Calculated properties

Within LDA, BaMoP2O8 [#12] (biaxially strained by +2% in the (001) plane) is found to have a magnetic moment per atom of 0.17 μB per atom.

Within HSE, V3CrO8 [#65] (biaxially strained by +1% in the (001) plane) is found to have a magnetic moment per atom of 0.42 μB per atom.

Within PBE+U, RbMn2F6 [#74] is found to have a magnetic moment per atom of 1.00 μB per atom.

Within GGA-PBEsol, CoNi3W8 [Pm-3m] is found to have a magnetic moment per atom of 0.18 μB per atom.

Within GGA-PBEsol, LaCoPtSi2 [#119] is found to have a magnetic moment per atom of 0.20 μB per atom.

Cr5Co10In4Bi [R-3m] was studied in GGA-PBE, where its magnetic moment per atom equals 0.88 μB per atom.

iron orthosilicate [#42] ([010]–[100] shear strain: +6.75%) was studied in LDA, where its magnetic moment per atom equals 0.00 μB per atom.

Within WC, CoCuAl2 [#160] is found to have a magnetic moment per atom of 0.26 μB per atom.

FeB [Pnma] was studied in WC, where its magnetic moment per atom equals 0.55 μB per atom. Measurements on FeB (Pnma) find a saturation moment per atom of 0.549 μB (powder, magnetometry).

Within RPBE, Pb2FeBiO6 [#123] is found to have a magnetic moment per atom of 0.37 μB per atom.

Bi2FeAlO6 [#146] ([1-100]–[0001] shear strain: +4.5%) was studied in GGA-PBEsol, where its magnetic moment per atom equals 0.50 μB per atom.

Within LDA (VWN), a freestanding sheet of MnPTe3 is found to have a magnetic moment per atom of 0.32 μB per atom.

Within GGA-PBE, cubic BaFeO3 [Pm-3m] (spins alternating (110) planes) is found to have a magnetic moment per atom of 0.00 μB per atom. Experimentally, BaFeO3 (cubic perovskite, Pm-3m) has a saturation moment per atom of 0.7 μB (powder, in a saturating field, magnetisation).

Within GGA-PBE, VSiC2 [#156] ((10-10)-layered antiferromagnetic order) is found to have a magnetic moment per atom of 0.00 μB per atom.

Ca2TiMnO6 [#123] was studied in PW91 (remark: not the ground state), where its magnetic moment per atom equals 0.30 μB per atom.

NbV2MoS6 [#146] was studied in PW91, where its magnetic moment per atom equals 0.09 μB per atom.

AgMn2TlO4 [#194] was studied in r²SCAN, where its magnetic moment per atom equals 0.96 μB per atom.

FeNi [#166] was studied in GGA-PBE, where its magnetic moment per atom equals 1.54 μB per atom. When Fe0.5Ni0.5 (alloy, Fm-3m) is measured, the saturation moment per atom is 1.65 μB (magnetisation).

Lu4Ni13B4 [#65] was studied in GGA-PBE, where its magnetic moment per atom equals 0.00 μB per atom.

Within GGA-PBEsol, Sr2HfRuO6 [#12] (biaxially strained by +3% in the (001) plane) is found to have a magnetic moment per atom of 0.20 μB per atom.

Within r²SCAN, bcc iron is found to have a magnetic moment per atom of 2.63 μB per atom. In the lab, Fe (Im-3m) shows a saturation moment per atom of 2.2 μB (bulk).

Bi2RuFeO6 [#146] (biaxially strained by -0.5% in the (0001) plane) was studied in GGA-PBEsol, where its magnetic moment per atom equals 0.39 μB per atom.

ferberite (iron tungstate) [#13] ([001] axis strained by +2%, remaining dimensions unchanged) was studied in GGA-PBEsol, where its magnetic moment per atom equals 0.67 μB per atom.

Within PBE+U, Mn2Bi2Pb4O13 [#44] is found to have a magnetic moment per atom of 0.29 μB per atom.